{"compound": "Cd3HgZnSe5", "space_group": "Cm", "system": "neutral Cd vacancy (site 2 of 4), 40-atom cell, from the pure elements", "method": "PBEsol", "remark": "doubtful: it relaxed to a cell whose proportions differ from the given one's by over 8%", "formation enthalpy [eV]": 2.89}
{"compound": "MnFePtNi", "space_group": "R3m", "system": "(11-20) surface, 4.0 Å film", "method": "PBEsol", "remark": "not the ground state", "specific surface energy [J m-2]": 2.32}
{"compound": "B1 AlN", "lab value": "AlN (P63mc): volume 10.43 Å³/atom (diffraction)", "method": "PBE", "V/N [Å³/atom]": 8.5}
{"compound": "NbW3S4Te4", "space_group": "R3m", "method": "PBE+D3(BJ)", "highest zone-center phonon frequency of the computed cell [cm-1]": 359.6}
{"compound": "TiSi", "space_group": "Pnma", "system": "Zn-on-Si substitution (Zn_Si), 6.25% Zn doping, +2.4% biaxial strain in the (100) plane", "method": "PBE", "cell length a [Å]": 6.418, "length of lattice vector b [Å]": 3.738, "lattice constant c [Å]": 5.131, "average bond length at the dopant site (9 nearest neighbors) [Å]": 2.646, "ΔV_atom/V_atom [%]": 0.297}
{"compound": "Mg2SSe", "space_group": "P3m1", "system": "(11-20) surface, 10.4 Å thick layer", "method": "HSE06@PBE", "E_vac − E_VBM [eV]": 6.95}
{"compound": "Zr2Pt2SiGe3", "space_group": "Pm", "method": "r²SCAN", "remark": "doubtful: it includes the strain energy of another functional's geometry", "alloy formation enthalpy from the Pmn21 parent compounds ZrPtSi2 and ZrPtGe2 [meV/atom]": 11.43}
{"compound": "Ba2PdO3", "space_group": "Immm", "system": "(010) surface, 6.2 Å film", "method": "r2SCAN+rVV10", "calculated band gap [eV]": 0.00}
{"compound": "Ga2SeS", "space_group": "P63mc", "system": "sheet, 1 layer", "method": "r2SCAN+D3(BJ)", "remark": "doubtful", "E_vac − E_CBM [eV]": 3.78}
{"compound": "Ga3Al3AsSb5", "space_group": "P1", "system": "neutral As on the Sb site (As_Sb) (site 3 of 5), 24 atoms/cell", "method": "HSE06", "calculated widest gap in the density of states around EF [eV]": 0.742, "calculated ε(lowest unoccupied) − ε(highest occupied) [eV]": 0.742}
{"compound": "wurtzite CdS", "system": "(11-20) surface, 4.1 Å thick layer", "lab value": "CdS (P63mc): ionisation energy 7.26 eV (photoemission)", "method": "HSE06@PBE", "E_vac − E_VBM [eV]": 6.81}
{"compound": "Sb4Se3Te3", "space_group": "C2/m", "system": "(0 1 0) surface, 6.2 Å thick layer", "method": "PBEsol", "WF [eV]": 4.79}
{"compound": "ZrZnP", "space_group": "P31m", "system": "S substituting for P (next to 3 Zn and 6 Zr), 1 in 9", "method": "SevenNet-l3i5 (machine-learned potential)", "substitution energy [eV]": -0.01}
{"compound": "Cd5S2SeTe2", "space_group": "Cm", "system": "neutral interstitial S (S_i), relative to the pure elements, supercell of 30 atoms", "method": "r²SCAN", "formation enthalpy [eV]": 0.94}
{"compound": "Hf3TiN4", "space_group": "Pm-3m", "system": "V substituting for Ti, 1 in 4", "method": "PBE", "electronic density of states near the Fermi level (within about 0.4 eV) [states/eV per atom]": 0.387}
{"compound": "PdS2", "system": "neutral Pd vacancy in a sheet, 24-atom cell", "method": "r²SCAN", "calculated widest gap in the density of states around EF [eV]": 0.939, "calculated ε(lowest unoccupied) − ε(highest occupied) [eV]": 0.000}